formula  space group  case  functional  remark  result  experiment
ordered Li3As0.5Sb0.5  P-6m2, no. 187  -  WC  -  electron effective mass 0.28 m_e  -
Ge2H12Ga2N2  P21/c, no. 14  -  rVV10  -  volume 12 Å³/atom  -
Sr6IrO  P-31m  -  vdW-DF3-opt2  -  computed band gap 0.0 eV  -
Fe2Ru9Zn  P4/mmm  -  rMS-RPBEl  doubtful: it includes the strain energy of another functional's geometry  formation energy 0.2 eV/atom  -
SrBaO4  C2/m  -  RPA@r²SCAN  -  formation energy -2.1 eV/atom  -
In3GaTe3Se  Cm  -  r²SCAN  -  lattice constant a 14.26 Å; lattice constant b 4.307 Å; lattice constant c 7.417 Å; density 6.497 g/cm³; mean distance to the nearest neighbour 2.952 Å; β of the conventional cell 100.7 °  -
Ru2CoAgAl6  Amm2  at 15 GPa  r²SCAN  -  density of states within about 0.2 eV of the Fermi level 0.337 states/eV per atom  -
NiCu  Pm-3m, no. 221  -  r²SCAN  doubtful: the cell is unstable against strain in DFT  elastic constant C11 173.9 GPa; elastic constant C12 199.4 GPa; elastic constant C44 128.5 GPa  -
C18H10Cl2P2  P21/c  -  DD-r²SCANH  -  computed band gap 4.5 eV  -
TiNi2Pt  P4/mmm  +3% biaxial strain in the (001) plane, other dimensions held  r²SCAN  doubtful: the average over energy may be far from the value at the Fermi level itself, and can even change the other way  density of states within about 0.2 eV of the Fermi level 0.437 states/eV per atom  -
TiSn3S2Se4Te2  P3m1, no. 156  lattice parameters set to TiMo3S2Se4Te2 values  rev-vdW-DF2  -  computed band gap 0.0 eV  -
CaZn2O3  Immm  on the lattice of SrZn2O3  GGA-PBEsol  -  transverse speed of sound in a polycrystal 2.724 km/s; elastic Debye temperature 395.7 K  -
TiMo3Si2C6  P3m1  -  MACE-MPA-0 (machine-learned potential)  without LO-TO splitting  highest zone-center phonon 653 cm-1  -
AgGaTe2  I-42d  -  GGA-PBEsol  -  volume 30 Å³/atom  volume 29.51 Å³/atom (diffraction)
CrAu2  I4/mmm, no. 139  +1.2% strain applied along the [001] axis  HSE06  -  computed band gap 0.0 eV  -
Mo5Ag2  C2/m, no. 12  -  r²SCAN  -  computed band gap 0.0 eV  -
LuTaO4  Cmc21  -  TASK  -  hole mass (harmonic mean over directions) 1.786 m_e  -
SnIn2Se2Te2  I-4m2  -  r²SCAN  -  formation energy -0.3 eV/atom  -
CoAgBi6  R-3, no. 148  -  HSE06  -  computed band gap 0.0 eV  -
AmCl3  P63/m, no. 176  -  MS0  -  formation energy -2.1 eV/atom  formation enthalpy -251.3 kcal/mol, or -2.724 eV/atom (298 K)
UIr3  Pm-3m, no. 221  -  HISS  -  computed band gap 0.0 eV  band gap 0 eV (AuCu3 type, a metal, no gap)
CoCr2TiSe6  R3  -  PET-OMat-S (machine-learned potential)  -  elastic constant C44 55.21 GPa; Poisson's ratio (Hill average) 0.277; longitudinal speed of sound in a polycrystal 4.543 km/s; transverse speed of sound in a polycrystal 2.522 km/s; elastic Debye temperature 311.0 K  -
MnPdS2  R-3m  -  LDA  -  density of states within about 0.2 eV of the Fermi level 0.566 states/eV per atom; mean Fermi velocity 3.039 10⁵ m/s; spin polarisation near the Fermi level 42.94 %; largest spin moment on one atom 1.840 μB; magnetocrystalline anisotropy (positive for an easy axis) -0.088 meV/atom; magnetocrystalline anisotropy per volume (positive for an easy axis) -0.925 MJ/m³  -
Mg3AsCl3  Pm, no. 6  -  r²SCAN  -  volume 29 Å³/atom  -
TiSn  P63/mmc, no. 194  -  vdW-DF-cx  -  volume 27 Å³/atom  -
C2H4P4  Cc, no. 9  external pressure of 3 GPa  vdW-DF3-opt1  -  electron effective mass 0.57 m_e  -
Ti2W2N3  I4/mmm, no. 139  -  r²SCAN  -  formation energy -1.1 eV/atom  -
perovskite-type Mn4C  Pm-3m  +3.6% uniaxial strain along [001]  SevenNet-l3i5 (machine-learned potential)  -  volume 11 Å³/atom  -
CoIn8  P-62m, no. 189  -  GGA-PBEsol  -  volume 23 Å³/atom  -
ordered LaIr2Ge0.5Si1.5  P-4m2, no. 115  -  TM  doubtful: it includes the strain energy of another functional's geometry  formation energy -1.0 eV/atom  -
HfTaW2C4  C2/m, no. 12  +1.6% biaxial strain parallel to (001), zero out-of-plane strain  r²SCAN  -  density of states within about 0.2 eV of the Fermi level 0.214 states/eV per atom; energy relative to the unstrained cell 14.02 meV/atom; mean in-plane stress, positive in tension 12.41 GPa  -
Y3Co2Sn3  C2/m, no. 12  biaxial ε_∥ = -1.5%, (001) plane  r²SCAN  -  volume 22 Å³/atom  -